{"formula": "Sn₂Au₇Rb₄", "sg": "#166", "case": "-0.75% [0001] uniaxial strain", "xc": "r2SCAN", "density of states within about 0.4 eV of the Fermi energy [states/eV per atom]": 0.250, "E(ε) − E(0) [meV/atom]": 0.256, "tension-positive uniaxial stress [GPa]": -0.321}
{"formula": "SnHf₂O₆", "sg": "#71", "xc": "r2SCAN", "remark": "doubtful", "electron effective mass [m_0]": 0.72}
{"formula": "Be2Ta", "sg": "Fd-3m", "case": "at 6 GPa", "xc": "r2SCAN", "V/N [Å3/atom]": 11.1}
{"formula": "VCoSi", "sg": "F-43m", "xc": "PET-OMat-S (machine-learned potential)", "V/N [Å3/atom]": 13.3, "measured": "VCoSi (Pnma): volume 12.23 Å³/atom (293 K, diffraction)"}